Simulation summary

Crystal & Symmetry & Case & Method & Remark & Result & observed \\
\hline
Ni$_3$In$_2$Sn$_3$ & No. 166 & - & HSE & - & lowest Γ-point phonon frequency excluding acoustic modes (imaginary reported as negative) -92.52 cm-1 & - \\
LaZrAs$_2$ & No. 166 & - & SevenNet-l3i5 (machine-learned potential) & - & volume 24.3 Å3/atom & - \\
Te (tellurium) & No. 152 & under uniaxial strain of +1.2% in the [0001] direction & r²SCAN-L & - & volume 36.5 Å3/atom & unstrained Te (P3221): volume = 33.77 Å³/atom (diffraction) \\
V$_3$Cr$_4$ & No. 148 & under an applied pressure of 5 GPa & r²SCAN & - & volume 11.7 Å3/atom & - \\
SrMgAg$_2$Au$_3$ & No. 5 & at the lattice parameters of CaMgAg$_2$Au$_3$ & N12 & - & DOS near E$_F$ (about ±0.2 eV) 0.341 states/eV per atom & - \\
B2 TiRu & - & - & r²SCAN & - & ρ 8.542 g/cm³; average nearest-neighbour interatomic distance 2.659 angstrom; cell length a 3.071 angstrom; average nearest-neighbor distance at the 8-coordinate Ti site 2.659 angstrom & a = 3.067 Å (B2) \\
Rb$_2$LaYTe$_4$ & No. 10 & - & r²SCAN & - & transverse acoustic velocity v$_T$ in polycrystalline form 1.873 km/s; elastic Debye temperature θ$_D$ 181.7 K & - \\
In$_3$PtAu$_2$ & No. 123 & at the lattice parameters of Mg$_3$PtAu$_2$ & HSE03 & - & computed bandgap energy 0.00 eV & - \\
Bi$_4$Sb$_2$Te$_9$ & No. 8 & - & HSE06+D3(BJ) & - & computed E$_g$ (direct) 0.696 eV & - \\
NaIrS$_2$ & No. 164 & - & GGA-PBEsol & without LO-TO splitting & highest optical phonon frequency at Γ 344 cm-1 & - \\
MgGaSiN$_3$ & No. 9 & (001) in-plane biaxial strain of +2%, no out-of-plane cell relaxation & PBE0 & - & computed E$_g$ (direct) 5.415 eV & - \\
CaLaMg & I4mm & - & SevenNet-l3i5 (machine-learned potential) & - & volume 34.6 Å3/atom & - \\
Y2TaNbO8 & P2 & - & HSE06@PBE & - & computed bandgap energy 5.59 eV & - \\
Bi$_3$SbSeTe$_5$ & No. 160 & +1% equibiaxial strain in (0001) & PET-OMat-S+D3(BJ) (machine-learned potential) & - & energy relative to the unstrained structure 0.978 meV per atom; mean in-plane stress (negative in compression) 0.486 GPa & - \\
Ti$_3$HfC$_4$ & No. 65 & - & GGA-PBEsol & - & DOS near E$_F$ (about ±0.2 eV) 0.151 states/eV per atom & - \\
CsPdO$_6$Br & No. 149 & +2.25% equibiaxial strain in (11$\bar{2}$0) & HLE17 & - & computed bandgap energy 1.72 eV & - \\
C15H26O3S & P1 & at 1 GPa & MGGAC & doubtful: the cell may not be fully relaxed & computed bandgap energy 4.97 eV & - \\
C$_6$Cl$_6$ (hexachlorobenzene) & No. 14 & - & PET-OMat-S+D3(BJ) (machine-learned potential) & - & volume 18.8 Å3/atom & - \\
BeAg2GeTe3S & P1 & on the lattice of BeAg2SnTe3S & GGA-PBEsol & - & threshold energy for strong absorption (10 per micrometer) 1.058 eV; reflectance R at λ = 589 nm 28.27 %; index of refraction n for 589 nm light 2.951; extinction coefficient k at 589 nm 0.920; index of refraction n for 193 nm light 1.598; extinction coefficient k at 193 nm 1.968 & - \\
Al$_3$N$_2$As & No. 36 & +1.5% equibiaxial strain in (001) & GGA-PBEsol & - & volume 13.7 Å3/atom & - \\
Lu$_2$BiO$_2$ & No. 139 & under an applied pressure of 2.5 GPa & HSE & - & computed bandgap energy 0.00 eV & Lu2BiO2 (ThCr2Si2 type, I4/mmm) at ambient pressure: band gap = 0 eV (a metal, no gap) \\
Hf$_5$TiRh$_4$ & No. 123 & - & GGA-PBEsol & - & DOS near E$_F$ (about ±0.2 eV) 0.804 states/eV per atom & - \\
IrGe & No. 62 & under an applied pressure of 12 GPa & GGA-PBEsol & - & reflectance R at λ = 589 nm 42.37 %; index of refraction n for 589 nm light 4.065; extinction coefficient k at 589 nm 1.599; index of refraction n for 193 nm light 2.659; extinction coefficient k at 193 nm 2.503 & - \\
C$_{16}$H$_4$Cl$_4$N$_4$ & No. 2 & - & HSE06+D3 & - & volume 13.2 Å3/atom & volume = 12.89 Å³/atom (296 K, diffraction) \\